Computed values

PbO (Fm-3m) / HSE06 / cell volume per atom 17.7 Å^3/atom [expt.: PbO (P4/nmm): volume 19.84 Å³/atom (diffraction)]
Ra₃Sr (#194) / r2SCAN / volumetric mass density 4.57 g/cm³
LiPt₂Al (#123) / PBEsol / minimum eigenvalue of the electron-phonon resistivity tensor ρe-ph at 300 K 3.52 μΩ-cm / ratio of the resistivity along the least conductive direction to that along the most conductive 1.43 / resistivity of a square wire of width 8 nm at 300 K 11.0 μΩ-cm
Rb₂TeI₂Cl₄ (#2), gap: HSE06, wavelength: 589, thickness: 500 / r2SCAN+rVV10 with independent particles and HSE06's gap, where absorption reaches 1 per μm (remark: by direct transitions alone, 0.39 eV above the indirect gap) / threshold energy hν for an absorption coefficient of 1 per micron 2.88 eV
KNa₂BeF₅ (#140) / r2SCAN, of the electrons alone, at long wavelengths / n 1.380 / birefringence δ 0.005
Ta₂BCl₂ (#164) / r2SCAN / net magnetization 0.00 Bohr magnetons per atom
La₂InGe₂ (#127) / r2SCAN / cell volume per atom 26.6 Å^3/atom
Bi4Re2O13 (P1) / r2SCAN+rVV10 / net magnetization 0.00 Bohr magnetons per atom
Rb₃BaMgSn (#129) / r2SCAN / ΔEf -0.30 eV atom⁻¹
vacancy-ordered double perovskite Rb₂PdCl₆ / a constant relaxation time in r2SCAN with spin-orbit coupling / Seebeck coefficient at 600 K and an electron concentration of 10²¹ cm⁻³ in the constant relaxation time approximation -83 μV K⁻¹ / Seebeck coefficient at 600 K and a hole concentration of 10²¹ cm⁻³ in the constant relaxation time approximation 192 μV K⁻¹
ZrSiTe (#129) / linear response in PBEsol / electron-phonon coupling constant λ 0.09
PdH (#131) / linear response in PBEsol / electron-phonon coupling constant λ 0.47
ScMgPtGa (#216) / PBE / calculated band gap 0.00 eV
PbY2Th2O6 (I4/mmm) / r2SCAN / net magnetization 0.00 Bohr magnetons per atom
Na3CoC3O3 (P-62m) / r2SCAN / ΔEf -0.75 eV atom⁻¹
CaZn₂ (#194) / r2SCAN, for the best-conducting or the mean polarisation / lowest plasmon excitation energy (polarization-averaged or polarized along the best-conducting direction) 11.45 eV
Tl₂WO₄ (#164) / HSE06 / ΔEf -1.60 eV atom⁻¹ [expt.: Tl2WO4 (phase not stated): formation enthalpy -1159 kJ/mol (298 K)]
V₂O₅ (#129) / r2SCAN+rVV10 / electron band mass 1.56 m_e
K₅Ti₃O₆F₅ (#4) / r2SCAN+rVV10, at 0 K, by one route / spontaneous polarization 26.0 μC/cm²
Ba2NdBiO6 (C2/m) / HSE06 (remark: 4f levels left out) / calculated band gap 3.52 eV
PtCdSi (#62) / r2SCAN / cell volume per atom 18.6 Å^3/atom
MgNiGe (#62) / r2SCAN / hyperbolic window width ΔE 0.00 eV / CIELAB chroma 11 / CIELAB lightness 77 / color coordinate a* 3 / b* component in CIE L*a*b* color space 10 / smallest principal plasma frequency ħω_p 3.52 eV
Be₂SiS₄ (#82) / r2SCAN / cell volume per atom 16.9 Å^3/atom
SbOF (P212121) / HSE06 / calculated band gap 4.83 eV